crystal; symmetry; theory; remark; result; experiment
V3Ga2O8; Cmce; r2SCAN; -; "largest atomic moment 1.23 μB; magnetisation 0.00 T; lead of parallel spins over the best other order -30 meV per magnetic atom"; -
Pb7CuZr8O24; P1; B3LYP; the magnetic order is undecided; "largest atomic moment 0.66 μB; magnetisation 0.02 T; lead of parallel spins over the best other order -1 meV per magnetic atom"; -
WIn15Se16S8; P1; r²SCAN+rVV10; -; "largest atomic moment 0.54 μB; magnetisation 0.01 T"; -
Ru3Ta2Pu; P-3m1; r2SCAN; the magnetic order is undecided; "largest atomic moment 4.51 μB; magnetisation 0.50 T; size of the spin polarisation at Fermi level 11 %"; -
NbCu7La8O24; Pm-3m; r²SCAN+U; -; "largest atomic moment 0.85 μB; magnetisation 0.03 T; size of the spin polarisation at Fermi level 3 %"; -
Sr11Mg2Si10; C2/m; r2SCAN; the magnetic order is undecided; "largest atomic moment 0.11 μB; magnetisation 0.02 T; size of the spin polarisation at Fermi level 22 %"; -
ZrMoO4; P2/c; r²SCAN+U; the magnetic order is undecided; "largest atomic moment 1.12 μB; magnetisation 0.32 T; lead of parallel spins over the best other order 0.0 meV per magnetic atom"; -
Heusler GaMnCo2; Fm-3m; r2SCAN; -; "largest atomic moment 2.95 μB; magnetisation 1.12 T; size of the spin polarisation at Fermi level 20 %; lead of parallel spins over the best other order 25 meV per magnetic atom"; ordered moment 3 μB (L21, for Mn), saturation moment per atom 1.01 μB (L21, spontaneous magnetisation at 4.2 or 5 K)
Rb4AuO4; I4/m; r2SCAN; the magnetic order is undecided; "largest atomic moment 0.24 μB; magnetisation 0.06 T; lead of parallel spins over the best other order 1 meV per magnetic atom"; -
BaMo(PO4)2; P-1; r²SCAN+U; -; "largest atomic moment 1.11 μB; magnetisation 0.00 T; lead of parallel spins over the best other order -4 meV per magnetic atom"; BaMo(PO4)2 (monoclinic yavapaiite-type, C2/m): ordered moment 1.42 μB (for Mo, 1.5 K, neutron powder diffraction)
MnSr23Ba8O32; Pmmm; PBE0; the magnetic order is undecided; "largest atomic moment 4.14 μB; magnetisation 0.05 T"; -
TiNiLa2O6; P21/c; r²SCAN+U+rVV10; -; "largest atomic moment 1.69 μB; magnetisation 0.00 T; lead of parallel spins over the best other order -6 meV per magnetic atom"; ordered moment 2.05 μB (for Ni, 1.5 K, neutron powder diffraction)